{"formula": "rhombohedral tetraaluminium tricarbide", "case": "Mn substitutional on Al (site 2 of 2), sublattice concentration 1/16", "xc": "r²SCAN", "total magnetization of the cell [Bohr magnetons]": 4, "maximum local spin moment [Bohr magnetons]": 3.806}
{"formula": "OsAl", "sg": "Pm-3m", "expt.": "formation enthalpy -77 kJ/mol (powder, direct synthesis calorimetry)", "xc": "GGA-PBEsol", "E_f [eV atom⁻¹]": -0.38}
{"formula": "ordered SrZn2Ge0.5Si1.5", "sg": "P-4m2, no. 115", "case": "neutral interstitial H, cell size N_atoms = 30", "xc": "r²SCAN", "maximum displacement of a host atom from its unrelaxed position [angstrom]": 0.355}
{"formula": "CaGeN", "sg": "P4/nmm", "case": "neutral Ge vacancy, 24-atom cell", "xc": "r²SCAN", "near-Fermi-level density of states (DOS, window half-width ≈ 0.4 eV) [states/eV per atom]": 0.190}
{"formula": "Bi3InS6", "sg": "Cmc21", "case": "F substituting for S (site 1 of 4), 1 in 24", "xc": "HSE", "remark": "doubtful: it includes the strain energy of another functional's geometry", "energy of substitution [eV]": -1.64}
{"formula": "diyttrium triselenide (001)", "sg": "Fddd, no. 70", "case": "18.1 Å slab", "xc": "SG4", "EA [eV]": 3.63}
{"formula": "ordered Ga0.75Al0.25P", "sg": "C2221, no. 20", "xc": "HSE", "calculated largest eigenvalue gap in the neighborhood of the Fermi level [eV]": 2.294, "calculated E_LUMO − E_HOMO [eV]": 2.294}
{"formula": "RbGeFBr2", "sg": "P21/m, no. 11", "case": "neutral missing Br atom, cell size N_atoms = 40", "xc": "GGA-PBEsol", "calculated largest eigenvalue gap in the neighborhood of the Fermi level [eV]": 1.851, "calculated E_LUMO − E_HOMO [eV]": 0.599}